Formula & Space group & System & Functional & Volume [A^3/atom] & experiment \\
\hline
TiMo$_3$S$_8$ & Imm2 & - & LDA & 16.9 & - \\
ScInN$_2$ & R$\bar{3}$m & - & PET-MAD-S 1.6+D3(BJ) (machine-learned potential) & 11.8 & - \\
wurtzite magnesium oxide & P6$_3$mc & -1.6% uniaxial strain along [1-100] & PBEsol & 11.8 & unstrained MgO (Fm-3m): volume 9.44 Å³/atom (diffraction) \\
WReS2Se2 & P-6m2 & at 2 GPa & PBE+D3(BJ) & 18.0 & - \\